r²SCAN run on orthorhombic Ti5Nb2B12 (space group Immm) finished: volume = 9 Å³/atom
optB86b-vdW run on cubic MgHfIrIn (space group F-43m) finished: volume = 18 Å³/atom
r2SCAN+rVV10 run on triclinic Ag3Au2In5Se10 (space group P1) finished: volume = 27 Å³/atom
PBE run on hexagonal ScTa3N4 (space group P63/mmc) finished: volume = 11 Å³/atom
r²SCAN run on tetragonal RbVNiAs2 (space group P4/nmm) finished: volume = 23 Å³/atom
r²SCAN run on tetragonal KInSn2 (space group I-42d) finished: volume = 33 Å³/atom
r²SCAN run on cubic PbSiF6 (space group Fm-3m) finished: volume = 18 Å³/atom
r2SCAN+rVV10 run on tetragonal NaNi4P2 (space group P42/mnm) finished: volume = 12 Å³/atom
r2SCAN+rVV10 run on monoclinic AgBi2AuS4 (space group C2/c) finished: volume = 23 Å³/atom
r²SCAN run on tetragonal SrMgTiO4 (space group P4/nmm) finished: volume = 12 Å³/atom
r2SCAN+U run on orthorhombic BaFe2O4 (space group Ama2) finished: volume = 16 Å³/atom; vs experiment: BaFe2O4 (Cmc21): volume = 15.47 Å³/atom (diffraction)
r²SCAN run on tetragonal FeRhIr (space group I4mm) finished: volume = 13 Å³/atom
r2SCAN+rVV10 run on tetragonal Ba2RhIrN2 (space group I4/mmm) finished: volume = 21 Å³/atom
PBE run on Heusler Pd2ZrAl finished: volume = 17 Å³/atom
r2SCAN+U+rVV10 run on monoclinic Co(OH)3 (space group Cm) finished: volume = 7 Å³/atom
r2SCAN+U run on Li2FeO3 (space group P21/c) finished: volume = 8 Å³/atom
r2SCAN+rVV10 run on NiC2N2H8(C2O4) (space group C2/m) finished: volume = 8 Å³/atom; vs experiment: volume = 8.53 Å³/atom (293 K, diffraction)
r2SCAN+rVV10 run on cubic AlF3 finished: volume = 12 Å³/atom; vs experiment: AlF3 (R-3c): volume = 10.92 Å³/atom (diffraction)
r²SCAN run on monoclinic Cs2Hg3I6Br2 (space group Cm) finished: volume = 47 Å³/atom
r2SCAN+rVV10 run on orthorhombic Au2BrCl (space group Cmm2) finished: volume = 26 Å³/atom
HSE06 run on orthorhombic LiCuS (space group Fddd) finished: volume = 17 Å³/atom
r²SCAN run on triclinic KNaAg2(CO3)2 (space group P1) finished: volume = 14 Å³/atom
r²SCAN run on trigonal Cs2Li4IrO6 (space group P-3m1) finished: volume = 13 Å³/atom
HSE06 run on Fe(OH)3 (space group R-3) finished: volume = 8 Å³/atom